Simulation summary

Within PBE, ScSe2Tl (R-3m, #166) is found to have a volume per atom of 27 Å3/atom.
CrMoNi6 (P21/m, #11) (periodic 2/2 multilayer) was studied in PBE (remark: not the ground state), where its volume per atom equals 11 Å3/atom.
Within PBE, SnSi3 (P3m1) is found to have a volume per atom of 24 Å3/atom.
GeSiW (P4/mmm, #123) (periodic 1/1 multilayer) was studied in PBEsol, where its volume per atom equals 14 Å3/atom.
In2PSb (R3m, #160) was studied in PBEsol, where its volume per atom equals 30 Å3/atom.
Within PBEsol+D3, Al3Ga3P4As2 (Cm) (2 + 2 superlattice) is found to have a volume per atom of 21 Å3/atom.
Within PBEsol, O6TeW (R-3, #148) (periodic 1/1 multilayer) is found to have a volume per atom of 12 Å3/atom.
CuPt-ordered AlAs2Ga (R3m, #160) was studied in PBE, where its volume per atom equals 24 Å3/atom.
GeSiSn2 (P2/c, #13) (periodic 2/2 multilayer) was studied in PBE, where its volume per atom equals 29 Å3/atom.
CaLa (P4/mmm) (1 + 1 superlattice) was studied in PET-MAD-S 1.6 (machine-learned potential), where its volume per atom equals 39 Å3/atom.
Within MACE-MPA-0 (machine-learned potential), Co2GePd2Si3 (Pm, #6) is found to have a volume per atom of 14 Å3/atom.
Within Stillinger-Weber (force field), Hg2SSe2TeZn2 (P3m1, #156) (periodic 2/2 multilayer) is found to have a volume per atom of 26 Å3/atom.
Within PET-OMAD-S (machine-learned potential), NbPS2SbTa (Pm, #6) (periodic 2/2 multilayer) is found to have a volume per atom of 19 Å3/atom.
gadolinium scandium oxide (P3m1, #156) (periodic 3/3 multilayer) was studied in rigid-ion Morse (force field) (remark: doubtful: it relaxed to a cell whose proportions differ from the given one's by over 8%), where its volume per atom equals 14 Å3/atom. As measured, GdScO3 (Pnma) has a volume of 12.47 Å³/atom (diffraction).
In2MnAlO6 (P-6m2) (1 + 1 superlattice) was studied in MACE-MPA-0 (machine-learned potential), where its volume per atom equals 12 Å3/atom.
AgTe2Y (I-42d, #122) was studied in PET-OMat-S (machine-learned potential), where its volume per atom equals 38 Å3/atom.